{"formula": "PbSi3C", "sg": "C2/m", "xc": "GGA-PBE", "ΔE_f [eV/atom]": 0.35}
{"formula": "β-SiC", "case": "+0.75% axial strain in the [110] direction", "xc": "HSE", "calculated electronic band gap [eV]": 2.27, "lab value": "unstrained SiC (β (cubic, diamond-type), F-43m): band gap 2.2 eV"}
{"formula": "Nb3TaO8", "sg": "Pmmm", "case": "biaxial ε_∥ = -1%, (010) plane", "xc": "SevenNet-0 (machine-learned potential)", "volume [Å³/atom]": 12.0}
{"formula": "VSe2", "case": "sheet, +2% biaxial strain in its plane", "xc": "HSE", "remark": "doubtful: the run may have ended in a false, metastable or unconverged electronic or spin state", "maximum spin magnetic moment on a single atom [μ_B]": 1.321}
{"formula": "PtGeSi", "sg": "I-4m2", "xc": "rSCAN", "electronic DOS in a window of about ±0.2 eV centered on the Fermi energy [states/eV per atom]": 0.453, "avg. Fermi velocity v_F [10⁵ m/s]": 7.207}
{"formula": "NbTaLi2O6", "sg": "R-3", "case": "biaxial ε_∥ = +1%, (0001) plane", "xc": "PBE0@PBE", "calculated minimum vertical band gap [eV]": 5.540}
{"formula": "Ga2In2PSbAs2", "sg": "C2", "case": "+0.5% axial strain in the [010] direction", "xc": "GGA-PBE", "volume [Å³/atom]": 27.3}
{"formula": "LiF", "sg": "Fm-3m", "xc": "SCAN", "Voigt–Reuss–Hill shear modulus [GPa]": 61.21, "VRH-averaged elastic modulus E [GPa]": 148.3, "second-order elastic constant C11 [GPa]": 155.8, "second-order elastic constant C12 [GPa]": 50.62, "second-order elastic constant C44 [GPa]": 67.74, "lab value": "shear modulus 48.5 GPa, Young's modulus 116 GPa (cubic, polycrystal, 293 K), C11 113.97 GPa (NaCl type, single crystal, 298 K, adiabatic), C12 42 GPa (rock-salt, single crystal, 293 K), C44 63.5 GPa (293 K)"}
{"formula": "akimotoite (MgSiO3)", "case": "+2% uniaxial deformation along [0001], cell otherwise fixed", "xc": "HSE06@PBE", "calculated electronic band gap [eV]": 7.77, "lab value": "unstrained MgSiO3 (enstatite, Pbca): band gap 8.8 eV (300 K, normal-incidence specular reflectance)"}
{"formula": "PtHfS2Se2", "case": "isolated sheet", "xc": "GGA-PBEsol", "E_vac − E_CBM [eV]": 4.99}
{"formula": "In2TlScCl6", "sg": "Fm-3m", "case": "at 8 GPa", "xc": "GGA-PBEsol", "unit cell dimension a [Å]": 10.07, "density [g/cc]": 4.492, "nearest-neighbor distance averaged over all atoms [Å]": 2.628, "mean Cl-site bond distance (CN = 2) [Å]": 2.519}
{"formula": "HfCs4GeCl12", "sg": "R-3m", "xc": "rSCAN", "remark": "doubtful: it includes the strain energy of another functional's geometry", "ΔE_f [eV/atom]": -1.98}
{"formula": "Ge5HfN8", "sg": "I-4", "xc": "GGA-PBE", "volume [Å³/atom]": 12.4}
{"formula": "B20 NiSi", "sg": "P213", "xc": "SevenNet-l3i5 (machine-learned potential)", "volume [Å³/atom]": 11.5, "lab value": "NiSi (Pnma): volume 12.09 Å³/atom (diffraction)"}
{"formula": "GaAlCu2O4", "sg": "P-3m1", "xc": "SevenNet-l3i5 (machine-learned potential)", "ΔE_f [eV/atom]": -1.70}
{"formula": "SnSb", "sg": "P6/mmm", "xc": "PET-MAD-S 1.6 (machine-learned potential)", "volume [Å³/atom]": 28.2, "lab value": "SnSb (Fm-3m): volume 28.79 Å³/atom (diffraction)"}
{"formula": "In2PSb", "sg": "P-4m2", "case": "sheared by +1.2% between the [100] and [001] axes", "xc": "GGA-PBEsol", "remark": "without LO-TO splitting", "maximum zone-center phonon frequency (no LO-TO splitting) [cm^-1]": 276}
{"formula": "rock-salt GaP", "sg": "Fm-3m", "xc": "RPBE+D3", "volume [Å³/atom]": 17.2, "lab value": "GaP (F-43m): volume 20.24 Å³/atom (diffraction)"}
{"formula": "SnWO5", "sg": "Pm", "case": "-1.2% uniaxial strain along [001]", "xc": "GGA-PBE", "remark": "doubtful", "harmonic average of the effective mass of holes over crystal directions [m_e]": 2.132}
{"formula": "W2VS5Se", "case": "sheet", "xc": "LDA", "total magnetic moment per atom [Bohr magnetons per atom]": 0.00}
{"formula": "Pb2SbTaO6", "sg": "Pmm2", "case": "at 1.5 gigapascals", "xc": "GGA-PBEsol", "harmonic average of the effective mass of holes over crystal directions [m_e]": 1.105}
{"formula": "GeZn2PSb", "sg": "P4mm", "xc": "GGA-PBE", "volume [Å³/atom]": 22.7}
{"formula": "zinc-blende ZnSe", "sg": "F-43m", "case": "+3% biaxial strain in the (111) plane, other dimensions held", "xc": "HSE06@PBE", "calculated minimum vertical band gap [eV]": 1.746, "lab value": "unstrained ZnSe (F-43m): band gap 2.6 eV (300 K)"}
{"formula": "AgSbSe2", "sg": "P3m1", "case": "at 2 gigapascals", "xc": "GGA-PBEsol", "calculated electronic band gap [eV]": 0.32, "lab value": "AgSbSe2 (Fm-3m) at ambient pressure: band gap 0.58 eV (298 K)"}